First-principles data

Task: estimate the DFT (PBEsol) result for Cs₃TeO₃F₃ (space group R3).
Answer: total (electronic + ionic) dielectric constant 9.7

Q: What does r2SCAN meta-GGA give for monoclinic Y₂O₃ (+3.38% shear strain between [100] and [010])?
A: The total (electronic + ionic) dielectric constant is 20.7.
Measurements on unstrained Y2O3 (Ia-3) find a static permittivity of 15 (approximate value).

Q: What does DFT (PBEsol) give for RbKAuSb (space group Ama2) (remark: doubtful)?
A: The total (electronic + ionic) dielectric constant is 13.5.

Task: estimate the DFT (PBEsol) result for Mg₂Cd₃S₅ (space group Imm2) (+2% biaxial strain in the (100) plane).
Answer: total (electronic + ionic) dielectric constant 8.6

Q: What does DFT (PBEsol) give for SrCa2Cd3O6 (space group C2/m)?
A: The total (electronic + ionic) dielectric constant is 19.8.

Q: What does DFT (PBEsol) give for HfAuGa (space group F-43m) (remark: doubtful)?
A: The total (electronic + ionic) dielectric constant is 23.2.

Q: What does DFT (PBEsol) give for AlN (space group Fm-3m) (-1.2% biaxial strain in the (001) plane)?
A: The total (electronic + ionic) dielectric constant is 17.9.
As measured, unstrained AlN (P63mc) has a static permittivity of 8.8 (at 10 GHz).

Task: estimate the r2SCAN+D3(BJ)-ATM result for In₃AlP₃As (space group Amm2) (-2.4% biaxial strain in the (010) plane).
Answer: total (electronic + ionic) dielectric constant 11.6

Q: What does DFT (PBEsol) give for Ca₂AlNbO₆ (space group I4/m)?
A: The total (electronic + ionic) dielectric constant is 30.8.
In experiments on Ca2AlNbO6 (P21/c), the static permittivity is 27 (ceramic, at 7.02 GHz).

Q: What does r2SCAN meta-GGA give for K₂SCl₄I₂ (space group I4/m)?
A: The total (electronic + ionic) dielectric constant is 9.4.

Task: estimate the DFT (PBEsol) result for scheelite-type CaMoO₄ (space group I4₁/a) (+1% uniaxial strain along [001]).
Answer: total (electronic + ionic) dielectric constant 11.9
Experimentally, unstrained CaMoO4 (I41/a) has a static permittivity of 9.5 (ceramic, microwave frequency, sintered with Y2O3-Li2O aid).

Task: estimate the r2SCAN meta-GGA result for KClF6 (space group R-3).
Answer: total (electronic + ionic) dielectric constant 11.1

Q: What does DFT (PBEsol) give for LiTlS (space group P3m1)?
A: The total (electronic + ionic) dielectric constant is 15.6.

Q: What does DFT (PBEsol) give for Be2SeTe (space group P-4m2)?
A: The total (electronic + ionic) dielectric constant is 8.4.

Task: estimate the r2SCAN meta-GGA result for ThNCl (space group P4/nmm).
Answer: total (electronic + ionic) dielectric constant 22.6

Task: estimate the DFT (PBEsol) result for CsRbBr₂ (space group P-6m2) (1 + 1 superlattice).
Answer: total (electronic + ionic) dielectric constant 5.4

Q: What does DFT (PBEsol) give for Mg₃BeTe₄ (space group P-43m)?
A: The total (electronic + ionic) dielectric constant is 8.5.

Task: estimate the r2SCAN meta-GGA result for SrTiF₆ (space group R-3m) (-1.5% biaxial strain in the (0001) plane).
Answer: total (electronic + ionic) dielectric constant 13.9

Q: What does DFT (PBEsol) give for Ba₄PI₄Br (space group C2/m) (-0.8% biaxial strain in the (100) plane)?
A: The total (electronic + ionic) dielectric constant is 9.3.

Q: What does r2SCAN meta-GGA give for Cd2Sb2O7 (space group C2/m)?
A: The total (electronic + ionic) dielectric constant is 10.1.

Task: estimate the DFT (PBEsol) result for CdAl2Te4 (space group P-42m).
Answer: total (electronic + ionic) dielectric constant 11.0

Task: estimate the r2SCAN meta-GGA result for RbLi₂F₃ (space group I4/mmm).
Answer: total (electronic + ionic) dielectric constant 7.6

Task: estimate the r2SCAN meta-GGA result for Ba2GeO4 (space group Fddd) (on the lattice of Ba2SiO4).
Answer: total (electronic + ionic) dielectric constant 9.5

Q: What does DFT (PBEsol) give for InGaS₂ (space group Pmn2₁)?
A: The total (electronic + ionic) dielectric constant is 16.6.

Task: estimate the r2SCAN meta-GGA result for BaCdOSe (space group P63mc) (-0.75% biaxial strain in the (0001) plane).
Answer: total (electronic + ionic) dielectric constant 10.9

Task: estimate the DFT (PBEsol) result for Sn2HfGeN4 (space group Cm).
Answer: total (electronic + ionic) dielectric constant 22.9

Q: What does r2SCAN meta-GGA give for calcio-olivine (Ca₂SiO₄)?
A: The total (electronic + ionic) dielectric constant is 7.6.

Task: estimate the DFT (PBEsol) result for Zn2SeTe (space group I-42d) (remark: doubtful).
Answer: total (electronic + ionic) dielectric constant 11.1

Q: What does r2SCAN meta-GGA give for ZnB₂GeO₆ (space group R-3)?
A: The total (electronic + ionic) dielectric constant is 10.0.

Q: What does DFT (PBEsol) give for ZnV₂O₆ (space group C2) (+1.5% biaxial strain in the (100) plane)?
A: The total (electronic + ionic) dielectric constant is 13.0.
Measurements on unstrained ZnV2O6 (C2/m) find a static permittivity of 14.6 (polycrystal, microwave dielectric measurement).

Q: What does DFT (PBEsol) give for Rb₂TaSCl₅ (space group I4mm)?
A: The total (electronic + ionic) dielectric constant is 8.1.

Q: What does r2SCAN+D3(BJ) give for Ba2SrCaTe4 (space group I4/mmm)?
A: The total (electronic + ionic) dielectric constant is 14.0.